DFT results

With DFT-LDA, we obtain for zincblende MgTe (remark: without LO-TO splitting) a maximum zone-center phonon frequency (no LO-TO splitting) of 245 1/cm. Experiment gives MgTe (phase not stated) a zone-centre TO phonon of 235 cm⁻¹ (300 K, Raman spectroscopy).
Calculations on ZrS3 (P21/m) (-2.4% biaxial strain in the (001) plane) with r2SCAN+D3(BJ) yield an E_strain of 12.19 meV atom⁻¹ and a half-trace of the in-plane stress tensor (compression negative) of -3.979 GPa.
With HSE12s, we obtain for BaSrBi2O2S3 (Cm, No. 8) a computed direct gap E_g,dir of 2.211 eV and a hole eff. mass (directional harmonic avg.) of 0.646 m0.
Calculations on SrMoF6 (P312, No. 149) with GGA-PBEsol yield a magnetic moment per atom of 0.25 μB/atom.
Calculations on Ga5Al3P8 (P3m1) (on the lattice of Ga5Al3As8) with DSH yield a computed direct gap E_g,dir of 2.224 eV.
With PBEsol+D3(BJ), we obtain for NaAgCaPbCl6 (R3) a direction-averaged optical dielectric constant of 3.468, a long-wavelength index of refraction (isotropic average) of 1.862 and a refractive index difference n_e − n_o of -0.002.
With GGA-PBEsol, we obtain for K2SeI4 (I4/mmm) (+3.38% shear strain between [001] and [110]) a static ε_r of 8.7.
Calculations on Li2B2ZrO6 (R-3m, No. 166) with MACE-MPA-0 (machine-learned potential) (remark: without LO-TO splitting) yield a maximum zone-center phonon frequency (no LO-TO splitting) of 1179 1/cm.
With DFT-LDA, we obtain for LuBiO4 (P2/c, No. 13) a computed direct gap E_g,dir of 0.469 eV.
With r²SCAN, we obtain for ZrTiFeAl3 (R3m) (remark: doubtful; without LO-TO splitting) a maximum zone-center phonon frequency (no LO-TO splitting) of 509 1/cm.
With MS1, we obtain for Sc3InGaN5 (R3m, No. 160) an atomic volume of 11.4 Å^3/atom.
Calculations on SnZnO2 (P63mc) with rVV10 yield an atomic volume of 15.9 Å^3/atom.
Calculations on Zr2TiPdSi4 (Pm, No. 6) with GGA-PBEsol yield a computed energy gap of 0.00 eV.
Calculations on tetragonal MoB ((100)-plane biaxial strain: +0.8%) with r2SCAN+rVV10+SOC yield an atomic volume of 10.4 Å^3/atom. In the lab, unstrained MoB (I41/amd) shows a volume of 10.23 Å³/atom (diffraction).
Calculations on TiRhAs (F-43m, No. 216) with r²SCAN yield an atomic volume of 16.7 Å^3/atom. As measured, TiRhAs (Pnma) has a volume of 14.88 Å³/atom (diffraction).
With r²SCAN, we obtain for MnAu4 (I4/m) a density ρ of 16.43 g/cm^3, an average nearest-neighbor distance ⟨d_NN⟩ of 2.850 Å, an a of 6.521 Å, a cell parameter along the c axis of 4.007 Å and a mean Mn-site bond distance (CN = 12) of 2.878 Å. In experiments on it, the density is 16.7 g/cm³ (ordered tetragonal) and a = 6.459, c = 4.042 Å (tetragonal Ni4Mo-type, X-ray diffraction).